DFT results

DFT-HSE06 run on AgTl5 (space group I4/mcm, tetragonal) finished: volume per atom = 29.2 Å3/atom
DFT-HSE06 run on Ba2MgN6Si6O6 (space group R-3, rhombohedral) finished: volume per atom = 14.0 Å3/atom
PET-OMat-S (machine-learned potential) run on IrNi4CuAl4 (space group Cm, monoclinic), +1.5% biaxial strain in the (100) plane finished: volume per atom = 12.5 Å3/atom
DFT-r2SCAN run on Sc5Sb4S (space group Immm, orthorhombic), -2.4% uniaxial strain along [010] finished: volume per atom = 23.6 Å3/atom
PET-MAD-S 1.6 (machine-learned potential) run on TiPd (space group P4/nmm, tetragonal) finished: volume per atom = 15.7 Å3/atom [experiment: TiPd (Pm-3m): volume 16.08 Å³/atom (diffraction)]
rigid-ion Morse (force field) run on BaCa5O6 (space group C2/m, monoclinic), +1.5% biaxial strain in the (001) plane finished: volume per atom = 14.9 Å3/atom
HSE06+D3 run on Ga7AlTeSe7 (space group P3m1, trigonal), at 2 GPa finished: volume per atom = 24.1 Å3/atom
SevenNet-l3i5 (machine-learned potential) run on PdPt4 (space group C2/m), -0.5% uniaxial strain along [010] finished: volume per atom = 15.6 Å3/atom
r²SCAN+SOC run on blue gold (AuIn2), +1.5% uniaxial strain along [111] finished: volume per atom = 23.5 Å3/atom [experiment: unstrained AuIn2 (Fm-3m): volume 22.91 Å³/atom (diffraction)]
DFT-PBEsol run on BaSr2Hg4 (space group Immm, orthorhombic), -3% biaxial strain in the (001) plane finished: volume per atom = 30.6 Å3/atom
DFT-r2SCAN run on Rh5Ge (space group C2/m) finished: volume per atom = 13.8 Å3/atom
DFT-PBEsol run on Rb2SrCaAsP (space group Pm) finished: volume per atom = 35.2 Å3/atom
rigid-ion Morse (force field) run on Ba3Ti2O7 (space group Imm2, orthorhombic) (remark: doubtful) finished: volume per atom = 14.3 Å3/atom
DFT-PBEsol run on Mn2Pt2PdNi (space group P4mm, tetragonal) finished: volume per atom = 13.7 Å3/atom
MS1 run on CaYCo2Ga (space group Imm2, orthorhombic) finished: volume per atom = 18.4 Å3/atom
sX-LDA run on zinc-blende mercuric sulfide, -2.4% uniaxial strain along [111] finished: volume per atom = 25.3 Å3/atom [experiment: unstrained HgS (F-43m): volume 25.05 Å³/atom (diffraction)]